Calculated properties

## scandium iron germanide ScFe₂Ge₂ in I4/mmm, No. 139, double counting: fixed, kelvin: 600
PBEsol+DMFT at 600 K with a fixed double counting, paramagnetic results
DMFT-calculated electronic gap of the paramagnet: 0.0 eV
DMFT quasiparticle mass enhancement m*/mb: 3.5
Sommerfeld coefficient γ per formula unit from DMFT: 86.7 mJ/(mol K²)
largest screened local moment along one axis from paramagnetic DMFT: 1.6 Bohr magnetons
largest instantaneous local magnetic moment along one axis from DMFT: 2.24 Bohr magnetons

## potassium sodium copper oxide KNa₄CuO₃ in P4mm, No. 99
DFT-HSE06 results
theoretical bandgap energy: 3.31 eV

## uranium ruthenium silicide U₂RuSi₃ in P6/mmm, No. 191
DFT-r2SCAN results
D_calc: 9.61 g/cc
E_coh: 5.80 eV/atom
electronic DOS g(EF): 0.73 per eV per atom

## nickel chromium osmium oxide NiCrOs₂O₈ in Cmmm, No. 65
DFT-r2SCAN results
maximum local magnetic moment: 2.25 Bohr magnetons
magnetization: 0.25 T
Fermi-level spin polarization magnitude: 1 %
min(E_non-FM) − EFM: -20 meV per magnetic atom

## BaTbCuO2(BO3) in P4bm
DFT-r2SCAN results
D_calc: 6.80 g/cc
energy relative to the most stable decomposition products: -11 meV per atom

## calcium manganese oxide Ca₄MnO₅ in R3̄m, No. 166
r²SCAN+U results
D_calc: 3.72 g/cc
energy relative to the most stable decomposition products: 15 meV per atom

## K2Al2Sb2O7 in P-3m1
DFT-PBE results
net magnetic moment μ: 0.00 Bohr magnetons per atom

## cubic RbCaF₃
DFT-PBE results
average volume per atom: 18.4 Å3/atom
measured: volume 17.56 Å³/atom (diffraction)

## alpha-LiGaO₂
DFT-HSE06 results
theoretical bandgap energy: 5.92 eV
measured: LiGaO2 (orthorhombic, Pna21): band gap 5.6 eV

## K₃Ba₂SrBi₃ intermetallic in Imm2, No. 44
DFT-HSE06 results
theoretical direct gap Eg^dir: 1.33 eV

## barium magnesium sulfide Ba₃MgS₄ in I4̄3m, No. 217
DFT-PBE results
average volume per atom: 27.4 Å3/atom

## RbGeCl3 in Pm-3m
DFT-HSE06 results
theoretical bandgap energy: 1.12 eV
measured: RbGeCl3 (P21/m): optical gap 3.9 eV (powder, UV-visible absorption edge)

## PbAs₂S₄ in P1, No. 1
DFT-PBE results
formation energy: -0.22 eV/atom

## lead tin sulfide PbSnS₂ in Pmc2₁, No. 26
DFT-r2SCAN results
modulus of elasticity in shear: 17.9 GPa
Young's modulus: 45 GPa

## lithium manganese titanium iodide LiMnTiI₆ in P312, No. 149
r²SCAN+U+rVV10 results
formation energy: -1.01 eV/atom

## MnCrTeSeBr in Pnma
DFT-r2SCAN results
maximum local magnetic moment: 4.46 Bohr magnetons
magnetization: 0.75 T
min(E_non-FM) − EFM: 10 meV per magnetic atom